Calculated properties

Cu2GaAlTe4 [I-4, no. 82] / the study of doping limits (r2SCAN, against HSE06's band edges) / E_CBM − E_pin for n-type doping: 0.76 eV / p-type dopability limit above the valence band edge: -0.32 eV / doping limit (lesser of n-type and p-type): -0.32 eV
Cu4SnP10 [R3m, no. 160] / HSE / theoretical smallest valence-to-conduction band separation at the same k-point: 1.50 eV / theoretical electronic band gap Eg with SOC included: 1.04 eV
Cd3Se2S(13-3) [Cc, no. 9] / r²SCAN / surface energy σ: 0.40 J m⁻²
Ba3La8PtF32 [P1, no. 1] / PBE0 / average volume per atom: 14.7 Å3/atom
Cu2HgSnSe2S2 [C2, no. 5] / r2SCAN+rVV10 / bulk elastic modulus: 69 GPa
Sc4SbTe3 [P63/mmc, no. 194] / r2SCAN+rVV10 / surface energy weighted by Wulff facet area fractions: 0.905 J m⁻² / largest {hkl} Wulff area fraction: 42 % / flatness of the equilibrium crystal habit: 1 / equilibrium crystal shape (ECS) elongation: 1.19 / sphericity of the Wulff shape: 0.94 / E_f of a 5 nm nanoparticle: -1.144 eV/atom
YAu3Zn2 [P63/mmc] / r²SCAN / bulk elastic modulus: 111 GPa
Ti2GeN [P63/mmc], element: N, hole: whole / r2SCAN, with a whole hole / N K-edge energy at the first inflection point (full core hole): 397.8 eV / energy of the first absorption maximum at the nitrogen K edge in the full-core-hole (FCH) approximation: 400.8 eV / X-ray absorption cross section at the first maximum of the nitrogen K edge in the full-core-hole approximation: 1.928 Mb / photon energy of the most intense N 1s NEXAFS resonance with a full core hole: 400.8 eV
TiCoB3 [Cmcm], (001) surface, slab: large / r²SCAN / adsorption energy of H2O calculated with the r²SCAN functional: -0.99 eV / adsorption energy of NH3 calculated with the r²SCAN functional: -1.27 eV / H2O adsorption energy minus NH3 adsorption energy with the r2SCAN meta-GGA functional: 0.279 eV
Nb3Te(001) [P4/nmm, no. 129], slab: large / RPBE / Ead of N using RPBE: 2.72 eV
ZnBe3Te4 [P-43m, no. 215] / r2SCAN+rVV10 / volumetric mass density: 5.26 g/cm^3 / signed distance to the hull of all other phases (positive above): 17 meV atom⁻¹ / crystal binding energy relative to isolated atoms: 3.38 eV/atom
Pd6Te(0001) [R-3m, no. 166] / r²SCAN / surface energy σ: 1.00 J m⁻²
Cs3P2(11-1) [C2/c, no. 15] / r2SCAN+rVV10 / WF: 1.33 eV
MoRu3 [P-6m2, no. 187] / DFT-LDA / average volume per atom: 13.6 Å3/atom
Nb4ZnSi [P4/mcc, no. 124] / r²SCAN / shear modulus μ: 105 GPa / Young's modulus E: 266 GPa
Ti5NbC3(100) [C2/m, no. 12] / the study of adsorption in HSE06+D4 (starting from r2SCAN's structures) / HSE06+D4 adsorption energy of hydrogen: -1.66 eV / HSE06+D4 adsorption energy of nitrogen: -2.89 eV / E_ads(H) − E_ads(N) (HSE06+D4): 1.221 eV
brannerite-type magnesium metavanadate / r²SCAN / surface oxygen vacancy formation energy: 3.04 eV
chalcopyrite BeSnAs2 [I-42d], (110) surface / r²SCAN / adsorption energy (Ead) of an intact H2S molecule with the exchange-correlation functional employed: -0.82 eV
SrTi5O11 [P21/c, no. 14] / r²SCAN / volumetric mass density: 4.22 g/cm^3 / signed distance to the hull of all other phases (positive above): 8 meV atom⁻¹ / crystal binding energy relative to isolated atoms: 6.68 eV/atom
Zr3Zn2O [P4132, no. 213] / r²SCAN (remark: the magnetic order is undecided) / maximum local moment m_max: 0.08 μ_B / volume magnetization μ0M: 0.08 T / abs(P(EF)): 7 % / ferromagnetic stabilization energy relative to the lowest competing magnetic order: 2 meV per magnetic atom
ordered Mg0.5Hg0.5Se [I-42d, no. 122] / the study of doping limits (r2SCAN+rVV10, against HSE06's band edges) / p-type dopability limit above the valence band edge: 0.30 eV / E_CBM − E_pin for n-type doping: -0.20 eV
Sc3TiNi4 [P4/mmm, no. 123] / r²SCAN / bulk elastic modulus: 127 GPa
Sr2Nb5O9 [P4/mmm], neutral O vacancy, O-rich / r²SCAN / formation energy E_f: 6.18 eV
CaNi2Ge2 [I4/mmm, no. 139] / r²SCAN / ΔEf: -0.56 eV/atom
Mn9Fe4Ga11 [Cmmm] / r²SCAN / average volume per atom: 14.0 Å3/atom
MgScAlO4(11-20) [R3m, no. 160], atoms: as cut / r2SCAN+rVV10 / ionisation energy I at the semilocal level: 5.33 eV / electron affinity at the semilocal level: 0.25 eV
Cu2Si [Fm-3m, no. 225] / r²SCAN / √⟨v_F²⟩: 11.19 10⁵ m/s / Drude plasma frequency for E ∥ a: 9.23 eV / unscreened plasma frequency along b: 9.23 eV / unscreened plasma frequency along c: 9.23 eV
NaScHfO4(010) [Pmc21, no. 26] / r²SCAN / VBM depth below vacuum: 6.41 eV
Cu32Hg15MnO64 [I-4, no. 82] / r2SCAN+U / ΔEf: -0.57 eV/atom
caesium telluride [Fm-3m, no. 225], V_Te^{×} center, Te-rich / r2SCAN+rVV10 / formation energy E_f: 3.97 eV
β-tantalum oxynitride / r2SCAN (on a learned potential's structures, which DFT didn't relax again where its forces were small, with any size correction from that potential's own relaxations) / Em(V_O) along the lowest-barrier path: 1.04 eV
pyrite ruthenium disulphide / HSE06+D3 / average volume per atom: 14.2 Å3/atom [expt.: volume = 14.72 Å³/atom (diffraction)]